According to r²SCAN, a neutral W vacancy in D019 WCo3 (space group P63/mmc) (24-atom cell) has a N(E) within ~0.4 eV of EF of 0.767 states/eV per atom, a degree of spin polarisation around EF of -38.68 %, a M_tot per cell of 13.03 Bohr magnetons and a largest local spin magnetic moment μ_spin of 1.343 Bohr magnetons.

According to GGA-PBEsol, niobium diarsenide(100) surface (space group C2/m, no. 12) (8.1 Å thick film) has a N(E) within ~0.2 eV of EF of 0.459 states/eV per atom.

At the PET-OMat-S (machine-learned potential) level, a neutral In vacancy (site 2 of 3) in ScInN2 (space group P3m1) (36-atom cell, from the pure elements) shows an E_f of 4.26 eV.

At the DFT-LDA level, the Ga_Ge defect (site 1 of 4) in CoPd2NiGe4 (space group Pm, no. 6) (x_Ga = 6.25%) shows a lattice parameter along the a axis of 5.516 angstrom, a cell parameter along the b axis of 3.368 angstrom, a lattice parameter c of 6.027 angstrom, an average distance from the dopant site to its 8 nearest neighbors of 2.564 angstrom and a relative variation of the volume per atom of -0.138 %.

At the PBEsol+D3(BJ) level, wurtzite gallium phosphide(11-20) surface (9.7 Å thick film) shows an electron affinity of 3.88 eV. As measured, GaP (F-43m) has an electron affinity of 4 eV (300 K).

According to GGA-PBE, Hf2WTiC4(010) surface (space group C2/m, no. 12) (7.9 Å thick film) has a mean distance to the closest neighbouring atom of 2.114 angstrom, a z_max − z_min of the slab's atomic positions of 6.430 angstrom and a shortest interatomic contact of 2.014 angstrom.

At the RPBE level, ordered Ge0.25Si0.75(010) surface (space group P21/m, no. 11) (slab thickness 3.9 Å, H-passivated) (remark: doubtful: it includes the strain energy of another functional's geometry) shows an excess energy per unit surface area vs. the bulk and free H2 molecules of 0.174 J/m².

According to r²SCAN, a neutral Pt vacancy in Fe2PtNi (space group Cmmm) (32-atom cell) has a N(E) within ~0.4 eV of EF of 0.652 states/eV per atom, a degree of spin polarisation around EF of -57.27 %, a M_tot per cell of 56.59 Bohr magnetons and a largest local spin magnetic moment μ_spin of 3.145 Bohr magnetons.

At the SevenNet-0+D3(BJ) (machine-learned potential) level, KRbNiO2 (space group Cmcm, no. 63) shows a B0 of 29 GPa.

At the GGA-PBE level, Sc2AlN3 (space group Immm, no. 71) shows a volume per atom of 10.5 Å³/atom.

According to GGA-PBEsol, the Al_Cd defect (site 2 of 3) in ordered Mg0.4Cd0.6Te (space group Cm, no. 8) (substituted fraction x = 1/9) has a lattice parameter along the a axis of 7.988 angstrom, a cell parameter along the b axis of 4.582 angstrom, a lattice parameter c of 18.70 angstrom, an average distance from the dopant site to its 4 nearest neighbors of 2.704 angstrom and a relative variation of the volume per atom of -0.025 %.

According to GGA-PBEsol, ordered Ba0.5Sr0.5NbO3 (space group Cmmm, no. 65) has a N(E) within ~0.4 eV of EF of 0.241 states/eV per atom.

According to PBE+D3(BJ), rock-salt AlAs (space group Fm-3m) has a volume per atom of 18.0 Å³/atom. Experiment gives AlAs (F-43m) a volume of 22.67 Å³/atom (diffraction).

At the r2SCAN+D3(BJ) level, the Sb_S defect (3-fold site) in bismuth(III) sulfide (space group R-3m, no. 166) (x_Sb = 4.76%) shows a lattice parameter along the a axis of 4.031 angstrom, a lattice parameter c of 27.98 angstrom, an average distance from the dopant site to its 3 nearest neighbors of 2.986 angstrom and a relative variation of the volume per atom of 0.651 %.

According to GGA-PBE, MnFe2Co(010) surface (space group Imm2, no. 44) (6.0 Å thick film) has a net magnetic moment μ of 2.47 μB/atom.

At the PET-OMat-S (machine-learned potential) level, FeSi-type chromium monosilicide shows a volume per atom of 12.1 Å³/atom. In the lab, it shows a volume of 12.33 Å³/atom (diffraction).

According to GGA-PBEsol, a (110) film of CdSe (about 8 Å thick, with S for the outermost Se) has an electron affinity of 4.90 eV.

At the GGA-PBEsol level, MoGeSi (space group I4mm) (remark: doubtful: it includes the strain energy of another functional's geometry) shows a formation energy from the elements of -0.39 eV per atom.

At the MACE-MPA-0 (machine-learned potential) level, Zn4S3O (space group P-43m) shows a largest normal-mode wavenumber at the simulation cell's Brillouin-zone center of 380.4 1/cm and an energy of mixing ΔE_mix (reference states: ZnO and ZnS, both in space group F-43m) of 63.58 meV per atom.

According to PBE+D3(BJ), LiMg2 (space group P63/mmc) (remark: doubtful) has a N(E) within ~0.2 eV of EF of 0.372 states/eV per atom.

At the PET-OMat-S (machine-learned potential) level, Li2HgI4 (space group P-42m, no. 111) shows a formation energy from the elements of -0.95 eV per atom.

At the PBE+D3(BJ) level, the Sn_In defect in zinc-blende indium antimonide (substituted fraction x = 1/16) (remark: doubtful: it includes the strain energy of another functional's geometry) shows a substitutional energy of 0.35 eV.

According to GGA-PBE, the H_N defect in Hf4CN3 (space group Pm-3m, no. 221) (substituted fraction x = 1/12) has a lattice parameter along the a axis of 4.563 angstrom, an average distance from the dopant site to its 6 nearest neighbors of 2.302 angstrom and a relative variation of the volume per atom of 0.051 %.

According to GGA-PBE, silver tin diselenide(11-20) surface (space group R-3m, no. 166) (6.1 Å thick film) has a mean distance to the closest neighbouring atom of 2.700 angstrom, a z_max − z_min of the slab's atomic positions of 4.173 angstrom and a shortest interatomic contact of 2.643 angstrom.

At the GGA-PBEsol level, cuprite (copper(I) oxide) (remark: doubtful) shows a lattice parameter along the a axis of 4.252 angstrom. In experiments on Cu2O (Pn-3m), a = 4.27 Å (cuprite).

According to PET-OMat-S (machine-learned potential), the V_Ga[0] defect (next to 2 As and 2 P) in ordered GaP0.5As0.5 (space group C2, no. 5) (36-atom supercell, elemental reference states) has an E_f of 3.37 eV.

At the DFT-LDA level, the (0001) surface of hexagonal Na3Bi (space group P63/mmc) (14.0 Å film) (remark: doubtful: it includes the strain energy of another functional's geometry) shows a surface energy per unit area of 0.40 J/m².

According to MS2, the O_N defect in TiTaCN (space group R3m, no. 160) (x_O = 14.3%) (remark: doubtful: the average over energy may be far from the value at the Fermi level itself, and can even change the other way) has a N(E) within ~0.4 eV of EF of 0.333 states/eV per atom.

According to PET-OMat-S (machine-learned potential), Mo3Al3Si2Ge (space group C2, no. 5) has a G_VRH of 101.2 GPa, a VRH Young's modulus of 252.2 GPa, a largest normal-mode wavenumber at the simulation cell's Brillouin-zone center of 393.0 1/cm, an energy of mixing ΔE_mix (reference states: MoAlGe and MoAlSi, both in space group P3212) of 2.609 meV per atom, a Poisson's ratio νH in the Hill approximation of 0.246 and a polycrystalline longitudinal sound velocity of 6.928 km/s.

At the PBE+D3(BJ) level, the Sb_Se defect in ordered InSe0.5S0.5 (space group P-6m2, no. 187) (x_Sb = 25%) shows a lattice parameter along the a axis of 3.918 angstrom, a lattice parameter c of 16.78 angstrom, an average distance from the dopant site to its 3 nearest neighbors of 2.913 angstrom and a relative variation of the volume per atom of 0.806 %.

According to GGA-PBE, the V_Ga[0] defect (site 2 of 2) in Ga2AlN3 (space group P63mc, no. 186) (36-atom supercell, elemental reference states) has an E_f of 6.99 eV.

According to GGA-PBE, the (11-20) surface of Sr2NF (space group R-3m) (3.8 Å film) has a surface energy per unit area of 0.66 J/m².